DFT results

crystal; space group; system; theory; remark; result; observed
rhombohedral AgCuO2; R3; -; DFT (r2SCAN); -; magnetic moment 0.00 Bohr magnetons per atom; -
orthorhombic RbCu2TaTe4; Ama2; -; r²SCAN+rVV10; -; "modulus of rigidity (G) 9 GPa; elastic modulus 25 GPa"; -
Ag2SO4; Fddd; -; DFT-LDA; -; average volume per atom 12.8 Å^3/atom; volume 13.40 Å³/atom (diffraction)
cubic Gd3AuN; Pm-3m; -; DFT (r2SCAN); -; computed band-gap energy 0.00 eV; -
rhombohedral Th2Ru3Os3B2; R-3m; -; DFT (r2SCAN); -; formation enthalpy -0.39 eV atom⁻¹; -
hexagonal CoH3TeO6; P6_3; compare: mixture; DFT-LDA; -; "V_LDA 8.95 Å^3/atom; LDA-calculated formation enthalpy ΔH_f at 0 K -1.265 eV atom⁻¹"; -
monoclinic LiCoF4; P2_1/c; -; r²SCAN+U; -; "max. atomic moment 3.09 Bohr magnetons; J_s 0.00 T; FM stabilisation energy against the most favourable competing order -54 meV per magnetic atom"; ordered moment 3.62 μB (for Co, at 2 K, by neutron diffraction, on a powder)
trigonal Cs3Lu2I9; P-3m1; -; DFT (PBE); -; average volume per atom 48.0 Å^3/atom; -
Cu3Mg4ThO12; Im-3; -; DFT (r2SCAN); the magnetic order is undecided; "max. atomic moment 0.25 Bohr magnetons; J_s 0.17 T; unsigned degree of spin polarisation at E_F 100 %; FM stabilisation energy against the most favourable competing order 4 meV per magnetic atom"; -
orthorhombic uranyl oxide; Cmcm; -; r²SCAN+rVV10; -; average volume per atom 14.3 Å^3/atom; UO3 (Pm-3m): volume 18.06 Å³/atom (diffraction)
B2H6; C2/m; -; r²SCAN+D4; -; formation enthalpy -0.04 eV atom⁻¹; -
hexagonal Zr6FeAl2; P-62m; -; DFT (r2SCAN); -; "mass density 5.98 g/cm3; E_compound − E_competing phases 40 meV per atom; cohesive energy (E_coh) 5.38 eV atom⁻¹; electronic DOS g(E_F) 0.98 per eV per atom"; -
orthorhombic SbNS2Cl6; Immm; -; r²SCAN+rVV10; -; formation enthalpy -0.53 eV atom⁻¹; -
orthorhombic caesium metavanadate; Pbcm; -; DFT (PBE); -; "mass density 3.36 g/cm3; E_compound − E_competing phases -41 meV per atom; cohesive energy (E_coh) 5.48 eV atom⁻¹"; -
rhombohedral LiLa2TaO6; R-3; -; an optimally tuned hybrid (PBE-based, with a spin-orbit correction); -; computed energy difference ΔE_g between the smallest direct and fundamental band gaps using the optimally tuned (OT) hybrid 0.06 eV; -
CsVOF3; P4mm; -; r²SCAN+rVV10; -; average volume per atom 16.4 Å^3/atom; CsVOF3 (Pbam): volume 17.16 Å³/atom (150 K, diffraction)